Computed values

Within r²SCAN, of the electrons alone, at long wavelengths, ferruccite (NaBF4) is found to have a refr. index of 1.324 and a birefringence of 0.007. When NaBF4 (Cmcm) is measured, the refractive index is 1.301 (at 589 nm, least principal value, optical mineralogy).
Within r²SCAN+rVV10, Pt2SrKP2 in P-3m1, No. 164 is found to have a formation energy of -0.9 eV/atom.
Within DD-r²SCANH with spin-orbit coupling, Cs2NiCl6 in Fm-3m is found to have an offset of the lowest direct gap above the band gap computed with DD-r²SCANH of 0.04 eV.
Within r2SCAN, Ga6Cu3AgO9 in P21/m, No. 11 is found to have a mass density of 6.67 g cm⁻³, an energy above the convex hull of competing phases of 49 meV per atom, a crystal binding energy relative to isolated atoms of 4.61 eV/atom and a total DOS at the Fermi energy of 0.07 per eV per atom.
LiB2O3F in R3, No. 146 was studied in r2SCAN, where its atomic volume equals 11 Å³/atom.
K2CuAs in Cmcm was studied in r²SCAN+rVV10, where its mass density equals 3.32 g cm⁻³, its energy above the convex hull of competing phases equals -27 meV per atom and its crystal binding energy relative to isolated atoms equals 2.70 eV/atom.
Al4InK3Te8 in Cc, No. 9 was studied in HSE06, where its calculated band gap Eg equals 2.4 eV.
LiGaS2 in I-42d was studied in r2SCAN, where its net magnetic moment μ equals 0.0 μ_B/atom.
Within r²SCAN+rVV10, ZnC2N4H2 in P21/c, No. 14 is found to have a formation energy of -0.1 eV/atom.
SrI2 in Pnma, No. 62 was studied in r²SCAN+rVV10, where its mass density equals 4.95 g cm⁻³, its energy above the convex hull of competing phases equals 20 meV per atom and its crystal binding energy relative to isolated atoms equals 3.54 eV/atom. Measurements on SrI2 (Pbca) find a density of 4.55 g/cm³ and a cohesive energy of 3.26 eV per atom.
SnKP in R-3m, No. 166 was studied in r²SCAN+rVV10, where its mass density equals 3.61 g cm⁻³ and its crystal binding energy relative to isolated atoms equals 3.10 eV/atom.
Ga2NiSc in Cmcm, No. 63 was studied in r2SCAN, where its net magnetic moment μ equals 0.0 μ_B/atom.
CaCuAs in P63/mmc (temperature: 300) was studied in Boltzmann equation in PET-MAD, on a structure that the potential relaxed and DFT didn't, where its proportion of lattice thermal conductivity due to interband phonon tunnelling at 300 K (Boltzmann transport, machine-learned interatomic potential) equals 2 %, its 4ph share of the total scattering rate of heat-carrying phonons at 300 K (phonon BTE with an ML potential) equals 9 % and its κ-weighted median phonon MFP (MLIP, BTE, 300 K) equals 22.2 nm.
Ti3P2H2 in R-3m, No. 166 was studied in a learned potential, which relaxed it where DFT didn't, where its volume after relaxation with a machine-learning potential only equals 11.82 Å³/atom, its MLFF formation energy at the MLFF-optimized geometry equals -0.865 eV/atom and its ML-predicted energy above hull at the ML-relaxed geometry equals 37 meV per atom.
Within r²SCAN+D4, averaged at 300 K, HgCuSeBr in Pmma, No. 51 is found to have an average hole effective mass of 2.13 mₑ.
Cu5Zr in F-43m, No. 216 was studied in r2SCAN, where its mass density equals 8.55 g cm⁻³, its energy above the convex hull of competing phases equals -7 meV per atom, its crystal binding energy relative to isolated atoms equals 4.33 eV/atom and its total DOS at the Fermi energy equals 0.63 per eV per atom.
NaBO2 in R-3c was studied in r2SCAN, where its maximum phonon frequency ω_max at the Gamma point (no NAC) equals 1582 cm⁻¹, its frequency of the most intense Raman mode in the 120–400 cm⁻¹ range equals 136 cm⁻¹, its Raman scattering efficiency of the strongest peak in the 120–400 cm⁻¹ range equals 4.1 10⁻⁹ per cm and steradian, its total Raman scattering efficiency in the 120–400 cm⁻¹ range (excluding LO modes) equals 11.2 10⁻⁹ per cm and steradian and its area of the most intense Raman band in the 120–400 cm⁻¹ range as a percentage of the full-spectrum area equals 6 %.
alpha-quartz-type GaAsO4 was studied in HSE06, where its calculated min. direct gap equals 5.54 eV, its mass density equals 4.03 g cm⁻³ and its energy above the convex hull of competing phases equals -87 meV per atom. Experiment gives GaAsO4 (P3121) a density of 4.2 g/cm³ (hexagonal).
CoCeSi in P-62m, No. 189 was studied in r2SCAN, where its formation energy equals -0.5 eV/atom.
Within Boltzmann equation in PET-MAD, on a structure that the potential relaxed and DFT didn't, AcLaO2Te in P4/nmm, No. 129 (temperature: 300) is found to have an average lattice thermal conductivity at 300 K from the Boltzmann transport equation with a machine-learned potential of 8.89 W/m·K, a maximum directional lattice thermal conductivity κ_lat at T = 300 K (BTE with MLIP force constants) of 11.50 W/m·K, a lattice thermal conductivity along the least conductive direction at 300 K (BTE, machine-learned potential) of 3.66 W/m·K, a max-to-min anisotropy ratio of the phonon thermal conductivity at 300 K from BTE calculations with a machine-learned force field of 3.14, a MLIP-BTE average κ_lat at 300 K with no isotope scattering of 9.07 W/m·K and a MLIP-BTE average phonon linewidth normalized by frequency at 300 K of 1.2 %.
RbTi2O2F5 in Pmm2 was studied in r²SCAN with independent particles and HSE06's gap, where its high-frequency dielectric constant ε∞ in the independent-particle approximation equals 2.78, its Abbe's number equals 34.9, its polarization anisotropy of the absorption onset equals 0.42 eV and its linear absorption coefficient at a wavelength of 589 nm equals 0.00 per μm.
Within r2SCAN, ZnNa2SiS4 in C2, No. 5 is found to have a calculated band gap Eg of 3.8 eV.
Within r²SCAN+rVV10, Sn3CaAs4 in R-3m, No. 166 is found to have an atomic volume of 24 Å³/atom.
SrLaON in P4/mmm was studied in HSE06, where its calculated band gap Eg equals 1.1 eV.
Within r²SCAN+rVV10, Bi3LiS5 in C2/m, No. 12 is found to have a static dielectric constant of 108.
IrMg2H4 in P4/mmm, No. 123 was studied in a learned potential, on a structure that the potential relaxed and DFT didn't, where its mean atomic volume of the structure optimised with a machine-learned potential and not with DFT equals 9.75 Å³/atom, its MLFF formation energy E_form of the MLFF-optimised structure without DFT re-optimisation equals -0.303 eV/atom and its machine-learned force field energy above the hull of competing phases (MLFF-optimised geometry, not optimised by DFT) equals 75 meV per atom.
ZnBr2 in P3121, No. 152 was studied in r2SCAN, where its mass density equals 4.07 g cm⁻³, its energy above the convex hull of competing phases equals 31 meV per atom and its crystal binding energy relative to isolated atoms equals 2.39 eV/atom. When ZnBr2 (I41/acd) is measured, the cohesive energy is 162.6 kcal/mol. When ZnBr2 (orthorhombic) is measured, the density is 4.22 g/cm³ (295 K).
LiLuTe2 in P3m1 was studied in r²SCAN+rVV10, where its formation energy equals -1.4 eV/atom.
V2O5 in Pbcm, No. 57 was studied in r²SCAN+rVV10, where its formation energy equals -2.5 eV/atom. When V2O5 (Pmmn) is measured, the formation enthalpy is -1550.2 kJ/mol (298 K).
Within r2SCAN, layered perovskite Nb2Sr2O7 in Cmc21, No. 36 is found to have a formation energy of -3.2 eV/atom.
NiBaSi3 in I4mm, No. 107 was studied in r2SCAN, where its atomic volume equals 19 Å³/atom.
Within r2SCAN, Co2ZrB2 in I4/mmm, No. 139 is found to have a formation energy of -0.6 eV/atom.